Band gap: calculated and measured

monoclinic Ga2S3
- calculated, LDA: 1.66 eV
- calculated, HSE06: 2.96 eV
- calculated, PBE: 1.67 eV
- experiment: 3.2 eV
- experiment: 3.05 eV (monoclinic, single crystal, 300 K, thermoreflectance)

ReSi (P213)
- calculated, PBE: 0.00 eV
- calculated, r²SCAN: 0.00 eV
- calculated, PBEsol: 0.00 eV
- experiment: 0 eV (FeSi type, a metal, no gap)

hcp Tb (P63/mmc)
- calculated, PBEsol: 0.00 eV
- calculated, LDA: 0.00 eV
- calculated, r²SCAN: 0.00 eV
- experiment: 0 eV (a metal, no gap)

frohbergite (FeTe2)
- calculated, PBE0: 1.97 eV
- calculated, LDA: 0.00 eV
- calculated, PBEsol: 0.00 eV
- experiment: 0.92 eV (marcasite, polycrystal, thermal gap, from data above 600 K)
- experiment: 0.35 eV (electrical transport)

PtS2 (P-3m1)
- calculated, QSGW: 0.63 eV
- calculated, PBE: 0.00 eV
- calculated, HSE06: 0.58 eV
- experiment: 0.7 eV (powder, quoted from Hulliger)
- experiment: 0.95 eV

gamma-InSe (R3m)
- calculated, HSE06: 1.15 eV
- calculated, GW (G₀W₀@HSE06): 1.48 eV
- calculated, LDA: 0.20 eV
- experiment: 1.29 eV (γ)
- experiment: 1.26 eV (300 K, Photoluminescence)
- experiment: 1.32 eV (rhombohedral, indirect)

jeppeite (K2Ti6O13)
- calculated, HSE06: 4.52 eV
- calculated, LDA: 2.96 eV
- calculated, PBEsol: 2.91 eV
- experiment: 3.5 eV (powder)

C4H8N2O3 (P21)
- calculated, LDA: 4.18 eV
- calculated, HSE06: 5.97 eV
- calculated, r2SCAN+D3(BJ): 4.73 eV
- experiment: 4.95 eV (optical gap, powder, 300 K, optical absorption onset)

B2 CeMg (Pm-3m)
- calculated, SCAN: 0.00 eV
- calculated, PBE: 0.00 eV
- calculated, LDA: 0.00 eV
- experiment: 0 eV (CsCl type, a metal, no gap)

A15 Cr3Ru
- calculated, PBEsol: 0.00 eV
- calculated, LDA: 0.00 eV
- calculated, SCAN: 0.00 eV
- experiment: 0 eV (Cr3Si type, a metal, no gap)

CaPd2Bi2 (P4/nmm)
- calculated, r²SCAN: 0.00 eV
- experiment: 0 eV (CaBe2Ge2 type, a metal, no gap)

tetragonal Cs2AgBiBr6
- calculated, r2SCAN+rVV10: 1.69 eV
- calculated, HSE06: 2.18 eV
- experiment: 1.97 eV (tetragonal double perovskite, 25 K, optical absorption)

Aurivillius-phase CaBi4Ti4O15 (Cmc21)
- calculated, HSE06: 3.95 eV
- calculated, r²SCAN: 2.88 eV
- experiment: 3.36 eV

moissanite-6H (SiC)
- calculated, mBJ: 2.96 eV
- calculated, GW (G₀W₀@r2SCAN): 3.09 eV
- calculated, r²SCAN: 2.39 eV
- experiment: 2.86 eV (6H, 300 K)
- experiment: 3.0 eV (6H, 300 K, indirect)
- experiment: 3.0 eV (6H, 300 K)
- experiment: 3.05 eV (6H, 298 K)

orthorhombic black P
- calculated, HSE06: 0.67 eV
- calculated, G₀W₀@r2SCAN, by G0W0, as the ionisation rates use it: 0.70 eV
- calculated, PBE: 0.13 eV
- experiment: 0.33 eV (black phosphorus (orthorhombic), 4.4 K, scanning tunneling spectroscopy)

Ce4Se3O4 (Amm2)
- calculated, PBEsol: 0.00 eV
- experiment: 1.7 eV (optical gap, powder, diffuse reflectance)
- experiment: 1.69 eV (optical gap, diffuse reflectance)